{"formula": "ordered BaTe0.8Se0.2", "sg": "I4/m", "xc": "r2SCAN+rVV10", "mean atomic volume [Å3/atom]": 42}
{"formula": "ordered K0.5Na0.5CrS2", "sg": "Imma", "xc": "DFT-PBE", "mean atomic volume [Å3/atom]": 19}
{"formula": "ordered BSe0.25S0.75", "sg": "Pm", "xc": "r2SCAN+rVV10", "formation energy per atom [eV atom⁻¹]": -0.4}
{"formula": "KLi2NbO4", "sg": "I-42m", "xc": "an optimally tuned hybrid (PBE-based, with a spin-orbit correction)", "calculated E_g,dir − E_g,fund (OT hybrid functional) [eV]": 0.47}
{"formula": "Nb5B2P", "sg": "I4/mcm", "xc": "DFT-r2SCAN", "formation energy per atom [eV atom⁻¹]": -0.4}
{"formula": "CsOsO3", "sg": "P-6m2", "xc": "DFT-r2SCAN", "maximum local magnetic moment [μB]": 0.77, "magnetization [T]": 0.00, "FM stabilisation energy against the most favourable competing order [meV per magnetic atom]": -93}
{"formula": "Bi1 Ni1 O3", "sg": "R3c", "xc": "r2SCAN+U", "crystal density [g/cm3]": 8.56, "ΔE vs. competing phases [meV/atom]": 65}
{"formula": "Cl2 Nb1 O1", "sg": "C2/c", "xc": "DFT-r2SCAN", "formation energy per atom [eV atom⁻¹]": -2.1, "experiment": "Cl2 Nb1 O1 (C2): formation enthalpy = -185.1 kcal/mol (298 K)"}
{"formula": "CeCoB4", "sg": "Cmmm", "xc": "DFT-PBE", "mean atomic volume [Å3/atom]": 10}
{"formula": "B6 Co8 Mg3 Ni12", "sg": "Fm-3m", "xc": "DFT-PBEsol", "formation energy per atom [eV atom⁻¹]": -0.2}
{"formula": "Co7 Fe1 H1", "sg": "F-43m", "xc": "DFT-r2SCAN", "total magnetic moment per atom [Bohr magnetons per atom]": 1.7}
{"formula": "LiNbO3-type MnTiO3", "xc": "PBEsol+DMFT at 600 K", "magnetic-ion contribution to the states at the poorer edge of that gap [%]": 2}
{"formula": "Li1 Na1 S2 Zn1", "sg": "P3m1", "xc": "DFT-HSE06", "calculated smallest valence-to-conduction band separation at the same k-point [eV]": 3.11, "experiment": "Li1 Na1 S2 Zn1 (alloy, P-3m1): band gap = 3.41 eV (UV-Vis transmission)"}
{"formula": "B2 Fe1 V1", "sg": "Imma", "xc": "DFT-r2SCAN", "mean atomic volume [Å3/atom]": 9}
{"formula": "Al(CO3)F", "sg": "P-62c", "xc": "DFT-HSE06", "mean atomic volume [Å3/atom]": 13}
{"formula": "K1 La1 O2", "sg": "I4_1/amd", "xc": "DFT-r2SCAN", "calculated band gap [eV]": 3.8}
{"formula": "UTc2Ga", "sg": "Fm-3m", "xc": "DFT-PBE", "total magnetic moment per atom [Bohr magnetons per atom]": 0.0}
{"formula": "B6 Mg1 Ni2 Sm4", "sg": "R-3m", "xc": "DFT-r2SCAN", "remark": "4f moments left out", "total magnetic moment per atom [Bohr magnetons per atom]": 0.0}
{"formula": "Fe1 Se3 Te1 Zn3", "sg": "Pmm2", "xc": "DFT-HSE06", "calculated band gap [eV]": 1.9}
{"formula": "Hg1 Pb3 S4", "sg": "Amm2", "xc": "PET-MAD, harmonic (on a structure that the potential relaxed and DFT didn't)", "frequency of the softest zone-centre optic mode with a machine-learning interatomic potential (negative when imaginary) [cm-1]": 13, "maximum phonon frequency at Γ from a machine-learned interatomic potential (no NAC) [cm-1]": 352, "MLIP-predicted frequency of the softest cell-doubling mode (negative for an unstable mode) [cm-1]": 6, "maximum phonon frequency (machine-learning potential) [cm-1]": 352}
{"formula": "Cs3KPb4", "sg": "P-4n2", "xc": "DFT-r2SCAN", "total magnetic moment per atom [Bohr magnetons per atom]": 0.0}
{"formula": "N6 Nd3 Ta2", "sg": "I4/mmm", "xc": "DFT-PBE", "G [GPa]": 84.1, "Young's modulus (Y) [GPa]": 216}
{"formula": "Cr1 H2 O2", "sg": "I4_122", "xc": "HSE06, on r2SCAN's cells", "HSE06 gap pressure coefficient ∂E_g/∂p [meV per GPa]": 30.2}
{"formula": "Ba1 C2 O6 Ra1", "sg": "R3m", "xc": "DFT-r2SCAN", "crystal density [g/cm3]": 5.13, "ΔE vs. competing phases [meV/atom]": 20, "cohesive energy (E_coh) [eV atom⁻¹]": 5.98}
{"formula": "Cl5 Cs2 V1", "sg": "P4/mmm", "xc": "r2SCAN+U", "total magnetic moment per atom [Bohr magnetons per atom]": 0.0}
{"formula": "ordered Y2Te1.5Se1.5", "sg": "R3m", "xc": "r2SCAN+D4", "mean atomic volume [Å3/atom]": 31}
{"formula": "Cu1 Fe3 S5", "sg": "P1", "xc": "DFT-r2SCAN", "maximum local magnetic moment [μB]": 3.36, "magnetization [T]": 0.00, "FM stabilisation energy against the most favourable competing order [meV per magnetic atom]": -499}
{"formula": "Pr2(O2)3", "sg": "R-3c", "xc": "DFT-r2SCAN", "formation energy per atom [eV atom⁻¹]": -2.2}
{"formula": "Cl2 Rb1 Tl1", "sg": "P4/mmm", "xc": "HSEsol", "formation energy per atom [eV atom⁻¹]": -1.6}
{"formula": "Na1 Se2 Ta1", "sg": "P-6m2", "xc": "DFT-r2SCAN", "ΔE vs. competing phases [meV/atom]": 14}
{"formula": "trirutile CoSb2O6", "xc": "r2SCAN+U", "maximum local magnetic moment [μB]": 2.61, "magnetization [T]": 0.00, "FM stabilisation energy against the most favourable competing order [meV per magnetic atom]": -4, "experiment": "ordered moment = 3.3 μB (for Co, give or take 0.2, extrapolated to 0 K, by neutron diffraction)"}
{"formula": "InNbI6", "sg": "R-3", "xc": "r2SCAN+rVV10", "maximum local magnetic moment [μB]": 1.21, "magnetization [T]": 0.00, "FM stabilisation energy against the most favourable competing order [meV per magnetic atom]": -44}